BiCuSeO [P4/nmm, #129], (1 0 0) surface plane, 5.9 Å thin film | PBE+D3 | E_vac − E_F 4.00 eV
Ti2PtNiSi2 [Pmn21], (100) surface, 3.7 Å film | DFT (PBEsol) | E_vac − E_F 4.46 eV
W2C [Pbcn, #60], (0 0 1) surface plane, 7.8 Å thin film | r2SCAN meta-GGA | E_vac − E_F 3.98 eV [experiment: W2C (phase not stated): work function 4.58 eV (thermionic emission)]
Ag3Cd [P63/mmc, #194], (0001) surface plane, 9.6 Å thin film | r2SCAN meta-GGA | E_vac − E_F 4.57 eV
PdSi [P213], (001) surface, 4.9 Å film | WC | E_vac − E_F 4.70 eV
ZrSnSe4 [C2/m, #12], ultrathin sheet, 2 monolayers | DFT-LDA | E_vac − E_F 6.01 eV
TiSi [Cmmm, #65], (1 0 0) surface plane, 7.2 Å thin film | DFT (PBE) | E_vac − E_F 3.89 eV
CaCu2ZrSn2 [R3m, #160], (11-20) surface plane, 9.0 Å thin film | DFT (PBE) | E_vac − E_F 3.76 eV
NbS2 [R-3m, #166], ultrathin sheet, 2 monolayers | PBE+D3(BJ) | E_vac − E_F 5.35 eV
PdGe, (001) slab, ≈10-Å-thick layer | r2SCAN+rVV10 | E_vac − E_F 4.70 eV
NaCl-type YSb, (0 0 1) surface plane, 15.3 Å thin film | revPBE | E_vac − E_F 3.76 eV
ZrSnS2Se2 [Pm, #6], ultrathin sheet, 2 monolayers | optB88-vdW (remark: doubtful) | E_vac − E_F 6.11 eV
LaIrSi3 [I4mm], (100) surface, 4.3 Å film | DFT-LDA | E_vac − E_F 4.53 eV
α-ZrSi [Pnma, #62], (0 1 0) surface plane, 3.8 Å thin film | DFT (PBEsol) | E_vac − E_F 3.91 eV
SnSb, (100) film, about 15 Å thick | DFT (PBE) | E_vac − E_F 4.22 eV
orthorhombic WTe2, ultrathin sheet, 2 monolayers | DFT-LDA (remark: doubtful: the result may have an error that comes from the set-up or the analysis) | E_vac − E_F 3.91 eV [experiment: WTe2 (Pmn21): work function 4.9 eV ((001) face, laser ARPES)]
NbMoS4 [C2/m, #12], ultrathin sheet, 2 monolayers | DFT-LDA | E_vac − E_F 6.27 eV
InGaBi2 [P-4m2], (001) surface, 14.3 Å film | PBE+D3(BJ) | E_vac − E_F 4.29 eV
BaCu [P63/mmc, #194], (10-10) surface plane, 7.7 Å thin film | PBE+D3(BJ) | E_vac − E_F 2.64 eV [experiment: BaCu (P63/mmc): work function 2.5 eV]
LaSe, (001) film, about 9 Å thick, with Sc for the outermost La | DFT (PBE) | E_vac − E_F 3.44 eV
VTiSi2 [Cmmm, #65], (0 1 0) surface plane, 4.2 Å thin film | DFT-LDA | E_vac − E_F 4.21 eV
PtNiCu2 [Cm, #8], (0 1 0) surface plane, 7.9 Å thin film | BLYP | E_vac − E_F 4.13 eV
Pt, (1 1 0) surface plane, 4.2 Å thin film | DFT (PBE) | E_vac − E_F 5.33 eV [experiment: work function 5.4 eV ((110) face)]
TiSnSe4 [P2/m, #10], ultrathin sheet, 1-layer | DFT-LDA | E_vac − E_F 5.77 eV